Computed values

ordered Mg0.25Cd0.75Te (Pm-3m, No. 221) / DFT (PBEsol) / computed energy gap: 0.0 eV
Pt2Pd3Si4 (P3m1, No. 156), in the Pt2Ni3Si4 lattice / HISS (remark: doubtful: it relaxed to a cell whose proportions differ from the given one's by over 8%) / computed energy gap: 0.0 eV
RbHfBr3 (P63/mmc, No. 194) / MN15-L / computed energy gap: 0.0 eV
CaCd2P2 (P-3m1, No. 164), (0001) plane strained biaxially by -2% / PBE0@PBE / computed energy gap: 2.3 eV; vs observed: unstrained CaCd2P2 (P-3m1): band gap 1.58 eV (powder, photoluminescence)
double perovskite strontium aluminum tantalate (Fm-3m, No. 225), uniaxial [110] strain of -1% / TPSS / computed energy gap: 3.7 eV
In5Sb3S3 (Pmm2) / HSE06 hybrid DFT / computed energy gap: 0.3 eV
Sr2BiSbO6 (R-3, No. 148), at 12 GPa / HSE06 hybrid DFT / computed energy gap: 3.5 eV
RbHgTlCl6 (P312, No. 149) / r2SCAN+SOC / computed energy gap: 2.5 eV
YInSe3 (R3m, No. 160) / HSEsol / computed energy gap: 1.4 eV
Al2SnSe (I-42d) / r2SCAN meta-GGA / computed energy gap: 1.4 eV
NaBrF6 (R-3m, No. 166) / DD-r2SCANH / computed energy gap: 7.6 eV
Sn4Ge4SeSTe6 (P-1) / HSE06 hybrid DFT / computed energy gap: 0.4 eV
Cs4Mg2Cd2Sb3As (Fmm2), at 1.5 GPa / MS-B86bl / computed energy gap: 0.5 eV
Mg4InSe5 (I4/mmm, No. 139) / rSCAN / computed energy gap: 0.0 eV
CoCuAuNi2 (P4mm, No. 99), +1.6% biaxial strain parallel to (001), zero out-of-plane strain / HISS / computed energy gap: 0.0 eV
M'-type lutetium orthotantalate, (100) plane strained biaxially by -1% / HSEsol / computed energy gap: 5.5 eV